1. rhombohedral Al₂In₂As₃Sb (space group R3m, #160), +1% uniaxial strain along [1-100]: HISS calculated bandgap 0.61 eV
2. rhombohedral YNaS₂ (space group R3m, #160): r²SCAN calculated bandgap 2.76 eV [measured: YNaS2 (R-3m): band gap 4.01 eV (doped, band edge in photoluminescence excitation)]
3. Cu2CdI4 (space group P-42m): HSE06 calculated bandgap 2.44 eV
4. monoclinic SnKFI₂ (space group P2₁/m, #11), +3% biaxial strain in the (001) plane: evGW@r2SCAN calculated bandgap 4.35 eV